crystal	space group	lab value	functional	formation enthalpy [eV/atom]
Zr7RhInAl	P4/mmm	-	r²SCAN	-0.37
CoAl2O4	Fd-3m	formation enthalpy -1948.9 kJ/mol (298 K)	r2SCAN+U+rVV10	-2.82
BiAl(BO3)2	R-3c	-	r²SCAN	-2.47
MgCdPtO4	P4122	-	r²SCAN	-1.56
ordered Mg0.25Zn0.75Te	No. 121	-	r2SCAN+rVV10	-0.64
Nb3Ge2	No. 127	-	r²SCAN	-0.50
TiTc2Al	No. 225	-	r²SCAN	-0.41
U2Mo2C3	No. 12	-	r²SCAN	-0.29
Na4LiInO4	No. 59	-	r²SCAN	-1.60
Lu2Hf2O7	No. 8	-	HSE	-3.63
SrAl2O4	C2	SrAl2O4 (P21): formation enthalpy -2325 kJ/mol (298 K, Barin's thermochemical tables)	r²SCAN	-3.32
YB6	Pm-3m	-	r²SCAN	-0.46
AgNb2O6	I222	-	r²SCAN	-2.25
IrPtCu2Be4	I4/mmm	-	r²SCAN	-0.46
CsHf2N3	No. 139	-	r²SCAN	-1.44
ZnGa2SnN4	Pc	-	HSEsol	-0.36
Zr14N19	No. 63	-	r²SCAN	-1.72
RhPb	No. 191	formation enthalpy -33 kJ/mol (high-temperature direct synthesis calorimetry)	r2SCAN+rVV10	-0.14
InTe3	No. 164	-	r2SCAN+rVV10	-0.15
RbNa2Cu3P2	R-3m	-	r²SCAN	-0.42
Pb5ThHf4O15	No. 161	-	r²SCAN	-2.75
K2MgIr8Al5Ge2	No. 139	-	r2SCAN+rVV10	-0.68
Sr5NiPt2Zn2	No. 63	-	r²SCAN	-0.48
K2BeTiO4	I-4	-	r2SCAN+rVV10	-2.73
Li3TeF	No. 221	-	r2SCAN+rVV10	-1.92
NpOTe	No. 129	-	r²SCAN	-2.48
Sc5Ru3	No. 123	-	r²SCAN	-0.54
Rb3Bi2ScO6	No. 164	-	r²SCAN	-1.92
Ce2ZrO6	No. 68	-	r²SCAN	-3.69
Y3MgNi2Bi4	No. 160	-	HSE06+D3	-0.81
NiZnSb	No. 62	-	r²SCAN	-0.13
V6CN	No. 14	-	r²SCAN	-0.49